Simulation summary

Formula, Symmetry, Case, Method, Remark, Result, experiment
Zn2InAsTe2, Imm2, -, hybrid DFT (HSE06), -, computed band gap 1.54 eV, -
Ba5Si4O8Cl10, P-3m1, -, hybrid DFT (HSE06), -, computed least direct gap 5.79 eV; computed band gap with spin-orbit coupling 5.64 eV, -
Sm4(HO2)(SeO4)4(OH)3·4H2O, P1, -, r²SCAN+rVV10, -, volume 11.1 Å³ per atom, -
Cs2BeTiS4, Fddd, -, DFT (r2SCAN), -, volume 30.2 Å³ per atom, -
RbSc7Ta2B16O2, P-6m2, -, r²SCAN+rVV10, -, volume 10.3 Å³ per atom, -
beta-boron oxide, Cmc2_1, -, HSEsol, -, net magnetic moment 0.00 μB per atom, -
Pt5Cu, I4/mmm, -, DFT (PBEsol), -, bulk modulus 270 GPa, -
garnet-type Ca3Tm2Ge3O12, -, -, hybrid DFT (HSE06), 4f levels left out, computed band gap 5.28 eV, -
Sr3Lu2Si3O12, Ia-3d, site: Sr, "r²SCAN+U ΔSCF, scaled to measurement", -, estimated energy of Ce³⁺'s lowest 4f-5d absorption 2.55 eV, -
Cs4(NH2)2S, P4/mbm, (001) surface plane, r²SCAN+rVV10, perhaps lowered by a distortion, surface energy 0.06 J/m², -
(CO2)(TeF6), P-1, -, r²SCAN+rVV10, -, computed band gap 4.25 eV, -
W3ZnC2N2, P63/mmc, -, DFT (r2SCAN), -, shear modulus 164 GPa; Young's modulus 422 GPa, -
Li2AuSc2O4Cl, R-3m, "(0001) surface plane, another cut", DFT (r2SCAN), may be polar, surface energy 2.21 J/m², -
KNa2CuGe3Si, Pmn2_1, -, DFT (r2SCAN), -, shear modulus 16 GPa; Young's modulus 41 GPa, -
CaPbMg7Si7F48, R3, (10-11) surface plane, DFT (r2SCAN), perhaps lowered by a distortion, surface energy 1.08 J/m², -
bridgmanite (magnesium metasilicate), Pnma, -, DFT (r2SCAN), -, volume 8.1 Å³ per atom, volume 8.13 Å³/atom (diffraction)